Computed values

At the r²SCANh level, Ca₄Ge₃O₁₀ in Cmce, orthorhombic shows a computed direct band gap of 5.47 eV, a crystal density of 4.511 g/cm^3 and an energy above the lowest-energy combination of other phases of 154 meV per atom.

According to r²SCAN, ordered Ge₀.₅Si₀.₅O₂ in P3₁21, trigonal has a computed direct band gap of 5.34 eV.

According to HSE, SrAl2Se4 in Cccm has a computed direct band gap of 4.07 eV.

At the HSE level, NaGe2N3 in Cmc21 shows a computed direct band gap of 4.13 eV.

At the HSE06+D3 level, chalcopyrite AlCuTe₂ shows a computed direct band gap of 2.26 eV, a computed E_g (with SOC) of 2.05 eV, a crystal density of 5.46 g/cm^3 and an energy above the lowest-energy combination of other phases of -46 meV per atom. In the lab, AlCuTe2 (I-42d) shows a band gap of 2.06 eV (chalcopyrite, 300 K), a band gap of 2.06 eV and a density of 5.5 g/cm³ (chalcopyrite).

At the HSE level, NaLiZnS2 in P3m1 shows a computed direct band gap of 3.07 eV. When NaLiZnS2 (alloy, P-3m1) is measured, the band gap is 3.41 eV (UV-Vis transmission).

At the HSE level, BaLi₂Te₂ in P-3m1, trigonal shows a computed direct band gap of 3.35 eV.

At the HSE level, elpasolite F₆NaRb₂Sc shows a computed direct band gap of 9.38 eV and a computed E_g (with SOC) of 9.37 eV.